Calculated properties

monoclinic AlAs3BGaInSb (Pm)
functional: HSE06 hybrid DFT
cell volume per atom: 22.9 A^3/atom

tetragonal AgAu2Zn (P4/mmm)
functional: DFT (PBEsol)
remark: doubtful
mean Fermi velocity ⟨v_F⟩: 10.91 10⁵ m/s

monoclinic ordered HfS1.5Se0.5 (Pm), biaxially strained by -2.25% in the (100) plane
functional: r2SCAN+D3(BJ)-ATM
strain energy: 12.94 meV atom⁻¹
mean biaxial stress (tension positive): -4.092 GPa

monoclinic O6PbSr2Zr (Pm)
functional: r2SCAN meta-GGA
theoretical minimum direct band gap: 2.349 eV

NbS2Br2 (P-1)
functional: r2SCAN+D3(BJ)-ATM
ΔE_f: -1.16 eV atom⁻¹

tetragonal Al3FeMn2 (P4/mmm)
functional: DFT (PBEsol)
net spin moment: 0.69 μB/atom

tetragonal CoSc2 (I4/mcm), constrained to the Nb2Co lattice
functional: DFT (PBEsol)
remark: without LO-TO splitting
highest-frequency Γ mode without LO–TO splitting: 292 1/cm

cubic barium zirconium oxide, strained +3% in shear between [110] and [001]
functional: r2SCAN meta-GGA
static dielectric constant κ: 55.3
experiment: unstrained BaZrO3 (cubic perovskite, Pm-3m): static permittivity = 36 (ceramic, 300 K, dielectric spectroscopy)

orthorhombic GaNbO4 (gallium orthoniobate) (Cmcm)
functional: HISS
theoretical minimum direct band gap: 6.362 eV

tetragonal BiCuSr (I4_1md)
functional: r2SCAN+D3(BJ)
near-Fermi-level density of states (DOS, window half-width ≈ 0.2 eV): 0.210 states/eV per atom

monoclinic Cs2F6LiNa3 (C2)
functional: HSE06 hybrid DFT
remark: doubtful
hole effective mass (harmonic mean over directions): 2.021 m0

monoclinic ordered Rb0.2K0.8F (C2/m)
functional: r2SCAN+rVV10
ΔE_f: -2.95 eV atom⁻¹

trigonal C2P2TiV3 (P3m1)
functional: DFT (PBEsol)
cell volume per atom: 11.1 A^3/atom

trigonal GaGeP (P3m1)
functional: r2SCAN meta-GGA
lowest ω_opt(Γ) (< 0 if imaginary): 66.95 1/cm

tetragonal BaCa2Y (P4/mmm)
functional: r2SCAN+SOC
near-Fermi-level density of states (DOS, window half-width ≈ 0.2 eV): 1.325 states/eV per atom
mean Fermi velocity ⟨v_F⟩: 1.740 10⁵ m/s

tetragonal AgCo2Ta (P4/mmm)
functional: DFT (PBEsol)
elastic constant C44: 91.66 GPa
ħω_p,c: 2.458 eV
product of resistivity and electron mean free path, averaged over directions: 37.00 10⁻¹⁶ Ω m²
resistivity–mean free path product in the basal plane: 39.44 10⁻¹⁶ Ω m²
ρλ along the c-axis: 32.91 10⁻¹⁶ Ω m²
Poisson's ratio from the Hill-averaged bulk and shear moduli: 0.327

rhombohedral S2SnZn (R-3m)
functional: rSCAN
theoretical band-gap energy: 0.00 eV

cubic O8Sr6Ti (Fm-3m)
functional: HSE06 hybrid DFT
theoretical minimum direct band gap: 4.770 eV

orthorhombic AsPRu (Pmn2_1)
functional: r2SCAN meta-GGA
cell volume per atom: 15.7 A^3/atom

rhombohedral Be3SeTe4Zn2 (R3m), -1.5% [11-20] uniaxial strain
functional: DFT (PBEsol)
lowest ω_opt(Γ) (< 0 if imaginary): 36.82 1/cm

tetragonal Ag3Rh4Ti (P4/mmm)
functional: DFT-LDA
near-Fermi-level density of states (DOS, window half-width ≈ 0.2 eV): 1.343 states/eV per atom

α-zinc pyrovanadate (C2/c), -1% [001] uniaxial strain
functional: r2SCAN meta-GGA
longest Zn bond length in the first coordination shell: 2.081 angstrom
average lateral strain: 0.309 %

trigonal Al6AsP5 (P3m1), at 0.5 GPa
functional: r2SCAN meta-GGA
volumetric strain: -0.557 %

rhombohedral As4Ga3In4P3 (R3m)
functional: PET-OMat-S (machine-learned potential)
ΔE_f: -0.26 eV atom⁻¹